Simulation summary

Within rev-vdW-DF2, Pd3Pb [Pm-3m] is found to have a stiffness matrix element C44 of 56.74 GPa, a Poisson's ratio from the Hill-averaged bulk and shear moduli of 0.343, a polycrystalline longitudinal sound velocity of 3.907 km s⁻¹, a S-wave velocity of the polycrystalline material of 1.910 km s⁻¹ and a Debye temperature (elastic) of 246.5 K. B₄N₃P [Cm, no. 8] was studied in GFN1-xTB (tight binding), where its electron effective mass equals 1.95 m_e. ordered AlP₀.₅Sb₀.₅ [P3m1, no. 156] (under biaxial strain of -3% in the (0001) plane) was studied in PBE+D3(BJ), where its volume per atom equals 23 Å³ per atom. CGe₂Si [P4̄m2, no. 115] (under biaxial strain of +3% in the (001) plane) was studied in GFN1-xTB (tight binding), where its theoretical band gap Eg equals 0.0 eV. Within DFT (LDA), GeNiTi [F4̄3m, no. 216] (with the lattice vectors of TiNiSn) is found to have a theoretical lowest direct band-gap energy E_dir of 1.244 eV. boron thiophosphate [I4̄, no. 82] was studied in DFT-PBEsol, where its mass density equals 2.543 g/cm³, its average nearest-neighbor distance ⟨dNN⟩ equals 1.946 angstrom, its lattice constant a equals 5.283 angstrom, its c lattice constant equals 7.956 angstrom and its average S-site bond length (2 nearest neighbors) equals 1.996 angstrom. Experiment gives BPS4 (α, orthorhombic, I222) a density of 2.12 g/cm³ (calculated from measured lattice parameters, X-ray). Within LDA (VWN), NiSbSc [F4̄3m, no. 216] (with the lattice vectors of ScPdSb) is found to have a magnetic moment per atom of 0.0 μB per atom. Within DFT-PBEsol, AlB₂N₂P [I4̄m2, no. 119] is found to have a harmonic mean of the directional hole effective masses of 0.370 m_e, an isotropic shear modulus μ (Hill approximation) of 165.7 GPa, a Young's modulus E in the Hill approximation of 396.2 GPa, a stiffness matrix element C11 of 469.8 GPa and a stiffness matrix element C12 of 33.88 GPa. dibarium nitride [R3̄m, no. 166] (under biaxial strain of +2% in the (0001) plane) was studied in DFT-PBEsol, where its volume per atom equals 34 Å³ per atom. In the lab, unstrained Ba2N (R-3m) shows a volume of 35.03 Å³/atom (293 K, diffraction). cesium silver antimony chloride double perovskite was studied in DFT (LDA), where its volume per atom equals 28 Å³ per atom. In the lab, Cs2AgSbCl6 (Fm-3m) shows a volume of 30.32 Å³/atom (213 K, diffraction). alpha-beryllium oxide (-1.5% biaxial strain in (0001), no Poisson relaxation) was studied in Tersoff (force field), where its E_strained − E_unstrained equals 6.037 meV atom⁻¹ and its average in-plane stress (tensile positive) equals -8.965 GPa. Within DFT-r2SCAN, Hf2Au [I4/mmm] (+1.6% biaxial strain in the (001) plane) is found to have a volume per atom of 21 Å³ per atom. When unstrained Hf2Au (I4/mmm) is measured, the volume is 20.19 Å³/atom (diffraction). Within PBE+D3(BJ), AlBAs2 [P-4m2] is found to have an electron effective mass of 0.22 m_e. Within EAM (force field), L10 AuCu [P4/mmm] (at 3 GPa) (remark: doubtful: it relaxed to a cell whose proportions differ from the given one's by over 8%) is found to have a volume per atom of 14 Å³ per atom. As measured, AuCu (P4/mmm) at ambient pressure has a volume of 14.39 Å³/atom (diffraction). zinc-blende boron nitride (under an applied pressure of 12 GPa) was studied in PET-MAD-S 1.6 (machine-learned potential), where its average lattice thermal conductivity at 300 K equals 996.2 W/mK and its mean κ_lat of the monoisotopic crystal at T = 300 K equals 1929 W/mK. In the lab, BN (zinc blende, F-43m) at ambient pressure shows a thermal conductivity of 7.4 W/(cm K) (300 K, highest experimentally achieved). hexagonal Na3P [P63/mmc] was studied in DFT-PBEsol (remark: without LO-TO splitting), where its highest-frequency Γ mode without LO–TO splitting equals 237 cm⁻¹. Within DFT-PBEsol, AlCu₂Ti [P4mm, no. 99] is found to have a direction-averaged resistivity scaling figure of merit (ρ0λ) of 10.07 10⁻¹⁶ Ω m², a basal-plane ρλ of 10.84 10⁻¹⁶ Ω m², a ρλ along the c-axis of 8.833 10⁻¹⁶ Ω m², a Poisson's ratio from the Hill-averaged bulk and shear moduli of 0.352, a polycrystalline longitudinal sound velocity of 5.660 km s⁻¹ and a S-wave velocity of the polycrystalline material of 2.702 km s⁻¹. zinc oxide (under biaxial strain of -1.5% in the (0001) plane) was studied in DFT-PBEsol, where its electron effective mass equals 0.13 m_e. In experiments on unstrained ZnO (P63mc), the electron mass is 0.29 m_e (single crystal, polaron mass, nearly isotropic, cyclotron resonance). AgSn [P3̄m1, no. 164] (with the lattice vectors of AgAl) was studied in DFT-r2SCAN, where its theoretical band gap Eg equals 0.0 eV. Within DFT-PBE, ordered Ga₀.₂₅Al₀.₇₅Sb [P3m1, no. 156] is found to have a theoretical lowest direct band-gap energy E_dir of 0.379 eV. Within PET-OMat-S (machine-learned potential), ordered In₀.₅Al₀.₅P [P4̄m2, no. 115] is found to have a volume per atom of 23 Å³ per atom. Within DFT (LDA), zinc-blende ZnS [F-43m] is found to have a volume per atom of 19 Å³ per atom. In the lab, it shows a volume of 19.78 Å³/atom (diffraction). As₂CLi₂ [I4/mmm, no. 139] was studied in DFT (LDA) (remark: doubtful: the cell is unstable against strain in DFT), where its stiffness matrix element C11 equals 34.83 GPa, its stiffness matrix element C12 equals 13.25 GPa, its stiffness matrix element C13 equals 17.57 GPa, its stiffness matrix element C33 equals 18.18 GPa and its stiffness matrix element C44 equals -2.87 GPa. Within GW (G0W0 from PBE), antifluorite K2Se [Fm-3m] is found to have a theoretical lowest direct band-gap energy E_dir of 3.927 eV.